{"formula": "HfAuAl", "sg": "F-43m, cubic", "xc": "LDA", "frequency of the lowest Γ-point optical mode (negative values denote imaginary frequencies) [cm-1]": 169.7}
{"formula": "Ba2IrAgC", "sg": "P4/mmm", "xc": "r2SCAN", "heat of formation [eV per atom]": -0.25}
{"formula": "KNaCdTe2", "sg": "I-4m2, tetragonal", "xc": "LDA", "bulk modulus [GPa]": 26}
{"formula": "Ba3SrTa2O9", "sg": "P-3m1, trigonal", "case": "+2.4% biaxial strain in the (10-10) plane", "xc": "PET-OMat-S (machine-learned potential)", "atomic volume [A^3/atom]": 16.6, "observed": "unstrained Ba3SrTa2O9 (P63/mmc): volume 16.34 Å³/atom (diffraction)"}
{"formula": "CaTi2Se5", "sg": "C2, monoclinic", "xc": "MACE-MPA-0 (machine-learned potential)", "remark": "doubtful: it relaxed to a cell whose proportions differ from the given one's by over 8%; without LO-TO splitting", "highest phonon wavenumber at q = 0 (without LO–TO splitting) [cm-1]": 302}
{"formula": "SrPdSi3", "sg": "I4mm, tetragonal", "xc": "PBEsol", "C33 [GPa]": 156.8, "C44 [GPa]": 59.73, "intraband plasma frequency ω_p (isotropic average) [eV]": 5.162, "Drude plasma frequency for light polarized in the basal plane [eV]": 5.663, "ω_p ∥ c [eV]": 3.973, "mean ρ_0 × λ over crystal directions [10⁻¹⁶ Ω m²]": 14.93}
{"formula": "CuZnBi", "sg": "Cmcm, orthorhombic", "xc": "optPBE-vdW", "density of electronic states g(E) within roughly 0.2 eV on either side of the Fermi level [states/eV per atom]": 0.302}
{"formula": "Sc2ZrTe4", "sg": "Cmmm", "xc": "PBEsol", "calculated E_gap [eV]": 0.00}
{"formula": "In4Al3P6Sb", "sg": "Cm", "xc": "r2SCAN", "atomic volume [A^3/atom]": 24.5}
{"formula": "HfZr2C2", "sg": "R-3m, rhombohedral", "xc": "PBEsol", "C33 [GPa]": 266.2, "C44 [GPa]": 49.86, "intraband plasma frequency ω_p (isotropic average) [eV]": 3.073, "Drude plasma frequency for light polarized in the basal plane [eV]": 3.450, "ω_p ∥ c [eV]": 2.130, "mean ρ_0 × λ over crystal directions [10⁻¹⁶ Ω m²]": 21.59}
{"formula": "Sn3Si6C", "sg": "Imm2, orthorhombic", "xc": "OFR2", "density of electronic states g(E) within roughly 0.2 eV on either side of the Fermi level [states/eV per atom]": 0.125}
{"formula": "ordered Sr3Sn0.5Ge0.5O", "sg": "Fm-3m, cubic", "xc": "HSE06", "atomic volume [A^3/atom]": 26.5}